Computed values

Experimentally, Mo0.5W0.5Se2 (monolayer, P63/mmc) has an optical gap of 1.57 eV (monolayer, 300 K, photoluminescence). At the HSE06@PBE level, MoWSe4 (No. 51) (ε_biax = +1% in the (100) plane) shows a theoretical E_g of 1.16 eV.

According to PBEsol, CoFeMn2 (No. 123) (-1% [001] uniaxial strain) has an average lateral strain of 0.377 %.

According to rev-vdW-DF2, PbSiC2 (No. 164) (at the lattice parameters of GeSiC2) has an electronic density of states near the Fermi level (within about 0.2 eV) of 0.398 states/eV per atom.

At the r²SCAN level, Zn3PbSe2Te2 (No. 6) (at the lattice parameters of HgZn3Se2Te2) shows an average nearest-neighbor distance of 2.538 Å and a Pb-site bond length averaged over the 4 nearest neighbours of 2.985 Å.

In experiments on NiMnSm2O6 (P21/c), a = 5.356, b = 5.539, c = 7.617 Å (monoclinic double perovskite, 300 K, powder XRD Rietveld, on the paper's own axes). At the PBE+U level, double perovskite NiMnSm2O6 shows an a-axis length of 5.371 Å, a unit-cell edge length b of 5.609 Å, a c lattice constant of 9.354 Å and an angle between the a and c axes of the conventional cell of 124.9 °.

At the PBEsol level, Nb2Pd3Se8 (No. 55) (ε_biax = +1% in the (001) plane) shows a theoretical E_g of 0.47 eV.

At the HSE06@PBE level, SnSiC2 (No. 186) (ε_biax = -2.4% in the (0001) plane) shows a theoretical E_g of 1.73 eV.

According to PBEsol, Ti (P6/mmm) (remark: without LO-TO splitting) has an ω_max(Γ) of 223 cm⁻¹.

According to r²SCAN, NbTa3C4 (No. 12) (+0.5% [001] uniaxial strain) has an a-axis length of 10.48 Å, a unit-cell edge length b of 3.158 Å, a c lattice constant of 5.505 Å, a density of 12.67 g/cc, an average nearest-neighbor distance of 2.232 Å and a min. Nb–1NN distance of 2.251 Å.

According to LDA, CdZnSSe (P3m1) has a V/N of 22.5 Å³ per atom.

As measured, Al2SiO5 (Pnma) has a band gap of 9.1 eV (single crystal, XPS valence edge plus core-level electron energy loss onset). According to PBE0, Al2SiO5 (No. 15) has a theoretical direct band gap of 8.078 eV.

According to PBE, NbTaLiNaO6 (No. 146) (under biaxial strain of +1.5% in the (0001) plane, other dimensions fixed) has a theoretical E_g of 3.20 eV.

At the PBE level, In2O2Te (No. 139) shows an enthalpy of formation of -0.86 eV/atom.

At the PBE+rVV10L level, RuTiSr2O6 (No. 87) shows an electronic density of states near the Fermi level (within about 0.2 eV) of 0.574 states/eV per atom.

According to optB88-vdW, NiPtCoFe (No. 47) has an enthalpy of formation of -0.13 eV/atom.

At the PET-MAD-S 1.6 (machine-learned potential) level, AlGa2P3 (No. 186) shows an enthalpy of formation of -0.59 eV/atom.

According to PBEsol, Al3P2As (No. 21) (ε_biax = +1.6% in the (001) plane) has a V/N of 21.6 Å³ per atom.

At the HSE06@PBE level, AlGa3P4 (No. 156) shows a theoretical E_g of 2.17 eV.

Experiment gives FeNi (P4/mmm) a volume of 11.49 Å³/atom (diffraction). At the PBE level, tetrataenite (FeNi) (input structure: Cmmm, No. 65) shows a V/N of 11.3 Å³ per atom.

At the PBE level, TiSc3N4 (No. 221) (ε_biax = -1.5% in the (110) plane) shows a V/N of 10.7 Å³ per atom.

According to r²SCAN, Nb3S4 (P63/m) has an electronic density of states near the Fermi level (within about 0.4 eV) of 0.433 states/eV per atom, a Voigt–Reuss–Hill shear modulus of 54.64 GPa, an aggregate Young's modulus Y (VRH) of 137.1 GPa, a single-crystal elastic constant C11 of 140.3 GPa, a single-crystal elastic constant C12 of 44.14 GPa and a single-crystal elastic constant C13 of 75.54 GPa.

According to PBE+rVV10L, GaNaS2 (No. 187) (remark: doubtful: it includes the strain energy of another functional's geometry) has an enthalpy of formation of -0.24 eV/atom.

According to PBEsol, Al2GaInN4 (No. 6) (+0.75% [100] uniaxial strain) has a lowest optical phonon frequency at Γ (imaginary shown as negative) of 115.3 cm⁻¹, an ε_∞ (isotropic average) of 5.670 and a long-wavelength refractive index n_∞ averaged over polarisation directions of 2.381.

According to AM05, Sc3AlO6 (No. 146) (ε = +3% along [0001], all other strain components zero) (remark: doubtful) has an average electron effective mass of 2.38 m0.

According to revTPSS, HfZrN2 (No. 123) has a V/N of 11.8 Å³ per atom.

At the PBEsol level, Y2AgGe2 (No. 127) shows a V/N of 20.9 Å³ per atom.

At the PBE level, Zn3Mg4O7 (No. 166) (ε_biax = +2.4% in the (0001) plane) shows a theoretical E_g of 1.77 eV.

According to PBEsol, Ni2GeSi (P21/m) (+2% biaxial strain in the (001) plane) has a V/N of 12.7 Å³ per atom.

At the revPBE level, Sr2CoMnO5 (P4/mmm) (+1.2% uniaxial strain along [001]) shows a V/N of 13.1 Å³ per atom.

According to PBE+D3(BJ), MoWS3Se (No. 156) (ε_biax = -1.6% in the (0001) plane) has an a-axis length of 3.131 Å, a c lattice constant of 12.32 Å, a density of 7.220 g/cc, an average nearest-neighbor distance of 2.416 Å, a min. Se–1NN distance of 2.520 Å and a longest Se–X distance (X = first-shell neighbor) of 2.520 Å.

According to SevenNet-0 (machine-learned potential), L10 NiCo (under 5 GPa pressure) (remark: without LO-TO splitting) has an ω_max(Γ) of 287 cm⁻¹.

According to PBE, Sn3Ge3Si4 (Imm2) (-0.75% biaxial strain in the (001) plane) has a longest Ge–X distance (X = first-shell neighbor) of 2.635 Å and a strain perpendicular to the (001) plane of 0.636 %.